WN [P63mc] by SevenNet-0 (machine-learned potential) => bulk modulus B_0 293 GPa [experiment: WN (P-6m2): bulk modulus = 383 GPa]
AlBN₂ [P4̄m2], -1.2% biaxial strain in the (001) plane by PET-OMat-S+D3(BJ) (machine-learned potential) => elastic strain energy 3.700 meV atom⁻¹, average of the two in-plane principal stresses (tension taken as positive) -6.276 GPa
BaHgF₄ [R3̄m] by DFT-HSE06 => theoretical band gap E_g 4.19 eV
Cu3SbSe4 [I-42m], +1.5% shear strain between [110] and [001] by DFT-r2SCAN => density of states within about 0.2 eV of the Fermi energy 0.255 states/eV per atom, elastic strain energy 0.518 meV atom⁻¹, σ_shear 0.484 GPa